Computed values

vdW-DF-cx gives BN (F-43m) a lattice constant a of 3.620 Å. Measurements on BN (F-43m) find a = 3.615 Å (zincblende, 298 K).
vdW-DF-cx gives NaCrSi2O6 (C2/c) (remark: in its own antiferromagnetic order) a magnetic moment of 0.00 μB per atom.
rVV10 predicts that EuO (Fm-3m) has a bulk modulus of 106 GPa. Experiment gives it a bulk modulus of 92 GPa (single crystal, 78 K, adiabatic).
r²SCAN with spin-orbit coupling predicts that KGaSnSe4 (I222) (r2SCAN+rVV10 optimized structure) has a computed band gap of 2.01 eV. In the lab, KGaSnSe4 (β, monoclinic) shows a band gap of 1.73 eV (composition K0.996Ga1.038Sn0.963Se4).
r²SCAN-L predicts that Ti2Ag (I4/mmm) has a lattice constant a of 2.933 Å and a lattice constant c of 12.023 Å. Experiment gives it a = 2.95 Å (MoSi2 type (C11b)).
OFR2 predicts that γ-Si3N4 has a longitudinal speed of sound of 12.7 km/s, a transverse speed of sound of 8.00 km/s and a Debye temperature of 1279 K. As measured, it has a longitudinal speed of sound of 12.55 km/s (cubic spinel (gamma), ceramic, Brillouin scattering) and a transverse speed of sound of 7.84 km/s (cubic spinel (gamma), ceramic, Brillouin scattering). As measured, Si3N4 (amorphous) has a Debye temperature of 985 K.
RPBE predicts that cubic diamond (C) has a TO phonon at Γ of 1278 cm⁻¹ and a LO phonon at Γ of 1278 cm⁻¹. As measured, C (Fd-3m) has a zone-centre TO phonon of 1282 cm⁻¹ (diamond, 298 K, isotopically enriched 13C, degenerate TO/LO, approximate) and a zone-centre LO phonon of 1332 cm⁻¹ (diamond).
revPBE gives HgCr2Se4 (Fd-3m) a lattice constant a of 10.987 Å. As measured, it has a = 10.753 Å (spinel, 298 K).